{"formula": "Al2ZnTi", "sg": "I4/mmm", "xc": "BEEF-vdW", "calculated band gap [eV]": 0.00}
{"formula": "Pt3Sc4", "sg": "R-3m", "xc": "r2SCAN", "calculated band gap [eV]": 0.00}
{"formula": "Ga5As4Sb", "sg": "I-4m2", "case": "on the lattice of In5As4Sb", "xc": "vdW-DF3-opt2", "calculated band gap [eV]": 0.00}
{"formula": "AlTa2C MAX phase", "case": "-2.4% isotropic strain within the (10-10) plane", "xc": "SCAN+rVV10", "calculated band gap [eV]": 0.00, "experiment": "unstrained AlTa2C (211 MAX phase, P63/mmc): band gap = 0 eV (a metal, no gap)"}
{"formula": "gallium(II) sulfide (GaS)", "sg": "R-3m", "case": "+1.12% [1-100]/[0001] shear strain", "xc": "N12-SX", "calculated band gap [eV]": 2.62, "experiment": "GaS (3-layer polytype, R-3m): band gap = 2.55 eV (film, room-temperature photoluminescence)"}
{"formula": "plattnerite (lead dioxide)", "case": "+1.2% isotropic strain within the (100) plane", "xc": "PBEsol", "calculated band gap [eV]": 0.00, "experiment": "unstrained PbO2 (β, P42/mnm): optical gap = 1.7 eV"}
{"formula": "HgCd2Te3", "sg": "Cmc21", "xc": "PBEsol", "calculated band gap [eV]": 0.20}
{"formula": "CuZnV2", "sg": "P4mm", "case": "in the V2AuCu lattice", "xc": "HSE06", "calculated band gap [eV]": 0.00}
{"formula": "Bi2Cd2Sr", "sg": "C2/m", "case": "in the SrZn2Bi2 lattice", "xc": "HSE06", "calculated band gap [eV]": 0.16}
{"formula": "BiLaRb2TeS3", "sg": "Pm", "xc": "HSE06", "calculated band gap [eV]": 2.70}
{"formula": "Al3InP3Sb", "sg": "P3m1", "xc": "PBE0", "calculated band gap [eV]": 1.70}
{"formula": "tribarium silicate (Ba3SiO5)", "sg": "I4/mcm", "xc": "r2SCAN", "calculated band gap [eV]": 4.01}
{"formula": "GaAlPSb", "sg": "Cc", "xc": "HSE06", "calculated band gap [eV]": 1.78}
{"formula": "As2Al2N3P", "sg": "Pmm2", "xc": "MGGAC", "calculated band gap [eV]": 0.00}
{"formula": "Ga3AlPSb3", "sg": "R3m", "xc": "rev-vdW-DF2", "calculated band gap [eV]": 0.00}
{"formula": "NiIr2La2", "sg": "Immm", "case": "+4.5% isotropic strain within the (001) plane", "xc": "HSE06", "calculated band gap [eV]": 0.00}